| Compound | Symmetry | Case | Functional | Result | experiment |
|---|---|---|---|---|---|
| PtIn₂ | Fm3̄m, No. 225 | - | r2SCAN meta-GGA | electron-phonon coupling constant λ 0.338; electrons' mean free path at 300 K 17.32 nm | - |
| Y2C | R-3m | at 3 GPa | DFT (PBE) | volume 22.0 Å³ per atom | Y2C (R-3m) at ambient pressure: volume 22.71 Å³/atom (diffraction) |
| Zr₂TaC₂N | P3̄m1, No. 164 | - | r2SCAN meta-GGA | volume 12.0 Å³ per atom | - |
| SrCa₃Te₄ | Pm3̄m, No. 221 | - | DFT (PBEsol) | static dielectric constant 12.9 | - |
| NiAs-type SnCu | - | +1.2% (0001) biaxial strain | PBE+D3(BJ)+SOC | volume 18.8 Å³ per atom | unstrained SnCu (P63/mmc): volume 19.33 Å³/atom (diffraction) |
| LiZnP | F-43m | -1% uniaxial strain along [001] | GW (G₀W₀@PBEsol) | theoretical smallest direct gap 2.371 eV | - |
| NaTlO₂ | R3̄m, No. 166 | -2% (0001) biaxial strain | PET-MAD-S 1.6 (machine-learned potential) | volume 13.0 Å³ per atom | - |
| MgZnO₂ | R3m, No. 160 | - | MACE-MPA-0 (machine-learned potential) | volume 12.3 Å³ per atom | - |
| ZrTa₂C₃ | Immm, No. 71 | - | DFT (PBEsol) | bulk modulus 308 GPa | - |
| AuIn₂ | Fm3̄m, No. 225 | P = 2 GPa | r2SCAN meta-GGA | volume 23.0 Å³ per atom | AuIn2 (Fm-3m) at ambient pressure: volume 22.91 Å³/atom (diffraction) |
| VNbCO | P3m1, No. 156 | - | PET-MAD-S 1.6 (machine-learned potential) | elastic constant C44 50.32 GPa; Poisson's ratio (Hill average) 0.349; longitudinal speed of sound in a polycrystal 7.189 km/s; transverse speed of sound in a polycrystal 3.458 km/s; elastic Debye temperature 535.7 K | - |
| sphalerite (ZnS) | - | P = 2.5 GPa | rSCAN | mean electron effective mass 0.20 electron masses | ZnS (zincblende, F-43m) at ambient pressure: electron mass 0.3 m_e (298 K) |
| AlBNP | R3m, No. 160 | +1.5% shear, axes [11̄00] and [0001] | PBE0@PBE | theoretical band gap 2.06 eV | - |
| NiCu₂Al | F4̄3m, No. 216 | - | DFT (PBEsol) | density of states within about 0.2 eV of the Fermi level 0.395 states/eV per atom; mean Fermi velocity 8.196 10⁵ m/s; shear modulus (Hill average) 41.18 GPa; Young's modulus (Hill average) 114.3 GPa; elastic constant C11 172.6 GPa; elastic constant C12 167.6 GPa | - |
| ZrScCo₄Si₄ | Cmmm, No. 65 | - | PET-OMAD-S (machine-learned potential) | shear modulus (Hill average) 100.3 GPa; Young's modulus (Hill average) 252.1 GPa; highest zone-centre vibration of the computed cell 500.2 cm⁻¹; energy of mixing from ScCo2Si2 and ZrCo2Si2 in the I4/mmm structure -1.355 meV/atom; Poisson's ratio (Hill average) 0.257; longitudinal speed of sound in a polycrystal 7.088 km/s | - |
| CsCl-type MgSc | - | - | r2SCAN meta-GGA | resistivity at 300 K 21.9 μΩ cm | - |